Calculated properties

crystal & symmetry & case & observed & method & result \\
\hline
monoclinic WAs2O7 & P21/c, No. 14 & +2.4% biaxial strain in the (010) plane & - & r2SCAN & electron effective mass 1.07 m_e \\
trigonal Rb2PdC2 & P-3m1, No. 164 & - & smallest direct gap 2.77 eV (powder, diffuse reflectance) & HSE06@PBE & calculated smallest direct gap 2.501 eV \\